[PBEsol] BaPbHf₂O₆ in #25: CBM effective mass = 0.94 m0
[LDA] Au2V3S6Te in P-62m, on the lattice of Ag2V3S6Te (remark: doubtful: the average over energy may be far from the value at the Fermi level itself, and can even change the other way): density of states within about 0.4 eV of the Fermi energy = 0.400 states/eV per atom
[r²SCAN] NaBiS₂ in #166: theoretical minimum direct energy gap = 1.924 eV [measured: NaBiS2 (alloy, Fm-3m): band gap 1.4 eV (nanostructure, optical absorption)]
[PBE] ZrSn₃S₈ in #166: second-order elastic constant C13 = 17.02 GPa, second-order elastic constant C33 = 74.77 GPa, second-order elastic constant C44 = 19.88 GPa, isotropic Poisson ratio (VRH) = 0.243, polycrystalline longitudinal sound velocity = 4.089 km s⁻¹, shear sound speed (polycrystalline) = 2.382 km s⁻¹
[EAM (force field)] PdFe in #166 (remark: not the ground state): mean atomic volume = 13 Å3/atom
[PBEsol] D022 NbAl3 in I4/mmm, +2.4% uniaxial strain along [001]: density of states within about 0.2 eV of the Fermi energy = 0.141 states/eV per atom, E_strain = 7.166 meV atom⁻¹, uniaxial normal stress (compression negative) = 6.210 GPa
[r²SCAN] HfZr₂CN₂ in #12: theoretical E_gap = 0.0 eV
[SevenNet-0+D3(BJ) (machine-learned potential)] ordered GaTe₀.₂₅Se₀.₅S₀.₂₅ in #156, P3m1 atomic arrangement with 25% mixed pairs: second-order elastic constant C44 = 8.16 GPa, maximum zone-centre phonon frequency ω_max of the modelled cell = 284.8 cm-1, E − E(P3m1 order, 0% unlike pairs) = 2.583 meV atom⁻¹
[TPSS] InCuO in #67 (remark: doubtful): density of states within about 0.2 eV of the Fermi energy = 0.100 states/eV per atom
[PBE+D3(BJ)] LiAu₂ in #191: mean atomic volume = 17 Å3/atom
[PBEsol] ScHF₂ in #123: harmonic mean of the directional hole effective masses = 0.655 m0
[PET-OMAD-S+D3(BJ) (machine-learned potential)] Y2Sc4AlN7 in I4mm: E_f = -1.9 eV/atom